Ni₃Co₄Fe (space group Pmm2, no. 25) by SevenNet-0 (machine-learned potential) (remark: without LO-TO splitting) -> highest-frequency Γ mode without LO–TO splitting 274 1/cm
Zr₂YGe₄ (space group Immm, no. 71) by PET-OMAD-S (machine-learned potential) (remark: without LO-TO splitting) -> highest-frequency Γ mode without LO–TO splitting 247 1/cm
CuRh₂Pd₂ (space group Cmcm, no. 63) by SevenNet-0 (machine-learned potential) (remark: without LO-TO splitting) -> highest-frequency Γ mode without LO–TO splitting 213 1/cm
CBr₃F₃Si (space group C2/m, no. 12) by rVV10 (remark: without LO-TO splitting) -> highest-frequency Γ mode without LO–TO splitting 1108 1/cm
Ru5Mo3 (space group P4/mmm) by PBEsol (remark: without LO-TO splitting) -> highest-frequency Γ mode without LO–TO splitting 249 1/cm
rock-salt KBr (space group Fm-3m) by PBEsol (remark: without LO-TO splitting) -> highest-frequency Γ mode without LO–TO splitting 112 1/cm [experimental value: KBr (Fm-3m): highest zone-centre phonon 115 cm⁻¹ (film, far-infrared transmission)]
NbAu₃S₂Se₂ (space group Cmm2, no. 35) by PET-OMat-S (machine-learned potential) (remark: without LO-TO splitting) -> highest-frequency Γ mode without LO–TO splitting 364 1/cm
Al₂In₄Sb₃As₃ (space group P3m1, no. 156) by PET-MAD-S 1.6 (machine-learned potential) (remark: without LO-TO splitting) -> highest-frequency Γ mode without LO–TO splitting 359 1/cm
Co3PtNi2 (space group I41/amd) by EAM (force field) (remark: without LO-TO splitting) -> highest-frequency Γ mode without LO–TO splitting 300 1/cm
ZrTi₃C₃ (space group Cmcm, no. 63) by MACE-MPA-0 (machine-learned potential) (remark: without LO-TO splitting) -> highest-frequency Γ mode without LO–TO splitting 631 1/cm
Hg4ZnSeTe4 (space group R3m) by Stillinger-Weber (force field) (remark: without LO-TO splitting) -> highest-frequency Γ mode without LO–TO splitting 264 1/cm
α-cristobalite SiO2 (space group P41212) by PBEsol (remark: without LO-TO splitting) -> highest-frequency Γ mode without LO–TO splitting 1185 1/cm [experimental value: highest zone-centre phonon 1196 cm⁻¹ (powder, infrared spectroscopy)]